Formula & Symmetry & System & Functional & Remark & Computed band gap [eV] & lab value \\
\hline
InSnO3 & P-31m & - & r2SCAN+D3(BJ) & - & 1.52 & - \\
KHg2InSe4 & I222 & +4.5% shear strain between [100] and [010] & HSE06 & - & 2.22 & - \\
CaMgAsCl & R-3m & at 6 GPa & DD-r2SCANH & - & 3.33 & - \\
Na3HgF6 & R3 & pressurized to 12 GPa & HSE06 & doubtful: a missing or small moment may come from starting with too little spin, or none & 0.00 & - \\
Ir3In2Al & P4/mmm & (001) in-plane biaxial strain of +3.6%, no out-of-plane cell relaxation & HSE06 & - & 0.00 & - \\
NaMgSbO4 & I-4 & pressurized to 20 GPa & M08-HX & - & 6.87 & - \\
CaO2 (calcium peroxide) & C2/c & +1% axial strain in the [010] direction & PBEsol & - & 3.11 & - \\
TaSe4 & P4/mcc & - & HSE06 & - & 0.00 & - \\
Sn2GeSi2 & R-3m & - & HSE06 & doubtful & 0.27 & - \\
BaAg2SiS2Te2 & C2 & +0.8% isotropic strain within the (001) plane & HSE06 & - & 1.73 & - \\
TeO2 (tellurium dioxide) & P42/mbc & - & HSE06+D3(BJ) & - & 4.77 & TeO2 (P41212): optical gap 3.5 eV \\
rock-salt indium monotelluride & - & +3% [001]/[110] shear strain & HSE06 & - & 0.00 & unstrained InTe (I4/mcm): band gap 0.22 eV (polycrystal, optical absorption) \\
Ga2AlAs3 & I-4m2 & pressurized to 0.5 GPa & r²SCAN & - & 1.42 & - \\
Al5As4Sb & I-4 & +1.6% axial strain in the [001] direction & DD-RSH-CAM & - & 1.92 & - \\
Hf2ZrS4Te2 & P3m1 & at 4 GPa & HSE06+D3(BJ) & - & 0.00 & - \\
Tl2HgSiSe4 & I-42m & +3% isotropic strain within the (100) plane & TPSS & - & 1.13 & - \\